A neutral yttrium self-interstitial (Y$_\text{i}$) in YNi$_{3}$Zn$_{2}$ in #65 (36-atom supercell) was studied in DFT-PBEsol, where its density of electronic states g(E) within roughly 0.4 eV on either side of the Fermi level equals 0.652 states/eV per atom. Within DFT-PBEsol, Fe$_{3}$Sn in #194 is found to have a density of electronic states g(E) within roughly 0.4 eV on either side of the Fermi level of 0.769 states/eV per atom, a spin polarization around the Fermi energy of -24.56 % and a largest atomic spin magnetic moment of 2.213 μB. When it is measured, the ordered moment is 2.27 μB (single crystal, for Fe, 2 K, SQUID saturation magnetisation per Fe). a Sr$_{2}$La$_{4}$Sn$_{3}$O$_{2}$(101) slab in #139 (4.8 Å thick film) was studied in DFT-r2SCAN, where its γ$_{surf}$ equals 0.71 J m-2. A neutral vacancy on the tellurium sublattice (VTe) (next to 2 Ca and 4 La) in CaLa$_{3}$Te$_{4}$ in #65 (32 atoms per supercell, pure elements as reference) was studied in DFT-PBEsol, where its E$_{form}$ equals 4.05 eV. Within DFT-r2SCAN, a D019 Ti$_{3}$In(10$\bar{1}$0) slab in #194 (15.2 Å thick film) is found to have a γ$_{surf}$ of 1.81 J m-2. RuNi$_{2}$Cu$_{3}$ in #6 was studied in DFT-PBEsol, where its calculated band gap equals 0.00 eV. a LaYCu$_{2}$O$_{4}$(11$\bar{2}$0) slab in #164 (9.2 Å thick film) was studied in DFT-r2SCAN, where its E$_{vac}$ − E$_{CBM}$ equals 1.40 eV. Sulfur incorporated on the oxygen sublattice (SO) (6-fold site) in Mg$_{6}$SnO$_{8}$ in #225 (with 6.25% sulfur) was studied in DD-r²SCANH, where its calculated largest gap near E$_{F}$ equals 6.730 eV and its calculated energy separation between the highest filled and lowest empty states equals 6.730 eV. Within TM, a neutral aluminum-on-zirconium antisite defect (AlZr) in Zr$_{2}$NiAl$_{8}$ in #123 (33 atoms per supercell, pure elements as reference) (remark: doubtful: it includes the strain energy of another functional's geometry) is found to have an E$_{form}$ of 2.25 eV. Within optB88-vdW, a two-dimensional crystal of SnPt$_{2}$Se$_{6}$ in #162 (2L) is found to have a calculated band gap of 1.05 eV. A sheet of As in P-3m1 (1 layer) was studied in OFR2, where its IP equals 5.49 eV. Within PET-OMAD-S+D3(BJ) (machine-learned potential), the (110) surface of SrCaAuN in Cmcm (10.8 Å film) is found to have a γ$_{surf}$ of 1.42 J m-2. Within rev-vdW-DF2, a neutral vacancy on the aluminum sublattice (VAl) (next to 6 Al, 4 Cu and 1 Pt) in Pt$_{2}$Ni$_{2}$Cu$_{2}$Al$_{9}$ in #164 (45 atoms per supercell, pure elements as reference) (remark: doubtful: it includes the strain energy of another functional's geometry) is found to have an E$_{form}$ of 1.46 eV. Within DFT-PBEsol, a neutral lanthanum-on-zirconium antisite defect (LaZr) in LaZrAs in #129 (24 atoms per supercell, pure elements as reference) is found to have an E$_{form}$ of 1.00 eV. Within DFT-r2SCAN, selenium incorporated on the tellurium sublattice (SeTe) (site 2 of 2) in palladium ditelluride in #62 (1 out of 16) is found to have a cell parameter a of 14.08 Å, a b of 4.057 Å, a unit-cell edge length c of 5.267 Å, a ⟨d⟩ from the doped site to its 3 NNs of 2.653 Å and a ΔV$_{atom}$/V$_{atom}$ of -1.161 %. Within r²SCAN+rVV10, a neutral vacancy on the fluorine sublattice (VF) (1-fold site) in Pb$_{7}$F$_{12}$Cl$_{2}$ in #174 (42 atoms per supercell, pure elements as reference) is found to have an E$_{form}$ of 5.40 eV. A neutral Nb vacancy in NbMo5Ir2 in P-4m2 (32-atom cell, from the pure elements) was studied in r²SCAN+SOC (remark: doubtful: it includes the strain energy of another functional's geometry), where its E$_{form}$ equals 2.87 eV. Within DFT-r2SCAN, a Pd$_{2}$NiSn$_{4}$(11$\bar{2}$0) slab in #166 (10.5 Å thick film) is found to have a density of electronic states g(E) within roughly 0.2 eV on either side of the Fermi level of 0.496 states/eV per atom. Within DFT-r2SCAN, Co$_{3}$NiCu$_{10}$ in #5 is found to have an enthalpy of formation of 0.11 eV/atom. A neutral interstitial hydrogen atom (H$_\text{i}$) in La$_{3}$GaO in #123 (25 atoms per supercell, pure elements as reference) was studied in MACE-MPA-0 (machine-learned potential) (remark: doubtful: it relaxed to a cell whose proportions differ from the given one's by over 8%), where its E$_{form}$ equals -0.63 eV. Within DFT-r2SCAN, barium incorporated on the strontium sublattice (BaSr) (8-fold site) in strontium hafnate in #63 (1 out of 8) is found to have a calculated largest gap near E$_{F}$ of 4.555 eV and a calculated energy separation between the highest filled and lowest empty states of 4.555 eV. Experimentally, undoped SrHfO3 (cubic perovskite, Pm-3m) has a band gap of 6.1 eV. Ti$_{4}$GaC$_{3}$ MAX phase was studied in mBEEF, where its density of electronic states g(E) within roughly 0.4 eV on either side of the Fermi level equals 0.246 states/eV per atom. Ba$_{4}$CuAu$_{2}$Zn in #8 was studied in DFT-r2SCAN, where its density of electronic states g(E) within roughly 0.4 eV on either side of the Fermi level equals 0.754 states/eV per atom and its excess enthalpy over a mechanical mixture of Pmm2 Ba$_{4}$Au$_{3}$Zn and Pmm2 Ba$_{4}$Cu$_{3}$Zn equals 1.432 meV atom⁻¹. Within DFT (LDA), an Au$_{4}$Cu(101) slab in #139 (8.5 Å thick film) is found to have a density of electronic states g(E) within roughly 0.2 eV on either side of the Fermi level of 0.302 states/eV per atom. Within DFT-PBEsol, a Nb$_{2}$Mo$_{2}$CN$_{3}$(110) slab in #10 (10.2 Å thick film) is found to have a density of electronic states g(E) within roughly 0.2 eV on either side of the Fermi level of 0.549 states/eV per atom. A neutral gallium self-interstitial (Ga$_\text{i}$) in EuGa$_{4}$ in #139 (25-atom supercell) was studied in DFT-r2SCAN, where its spin polarization around the Fermi energy equals 58.44 %, its net spin magnetic moment per cell equals 34.86 μB and its largest atomic spin magnetic moment equals 6.898 μB. Within SevenNet-0 (machine-learned potential), a neutral vacancy on the oxygen sublattice (VO) (next to 1 Mg, 1 Si and 2 Zn) in ordered Mg$_{0.5}$Zn$_{1.5}$SiO$_{4}$ in #44 (28 atoms per supercell, pure elements as reference) is found to have an E$_{form}$ of 5.55 eV. Within DFT-r2SCAN, a Ta$_{2}$Ni$_{3}$Ge(10$\bar{1}$0) slab in #194 (4.2 Å thick film) is found to have a work function Φ of 4.25 eV. Within DFT-r2SCAN, a neutral interstitial hydrogen atom (H$_\text{i}$) in CsNaHgS$_{2}$ in #12 (30-atom supercell) is found to have a maximum host-atom displacement of 0.617 Å. Mg$_{2}$Pt$_{4}$AlSi$_{3}$ in #115 was studied in MN15-L, where its density of electronic states g(E) within roughly 0.4 eV on either side of the Fermi level equals 0.388 states/eV per atom. a strontium hexafluorogermanate(110) slab in #225 (14.9 Å thick film) was studied in DFT-HSE06, where its average nearest-neighbor distance equals 1.868 Å, its geometric slab thickness excluding atomic radii equals 14.35 Å and its shortest interatomic distance d$_{min}$ equals 1.734 Å. Within DFT-r2SCAN, indium incorporated on the tin sublattice (InSn) (9-fold site) in LaRh$_{6}$Sn$_{4}$ in #187 (1 out of 12) is found to have a substitutional energy of 0.78 eV.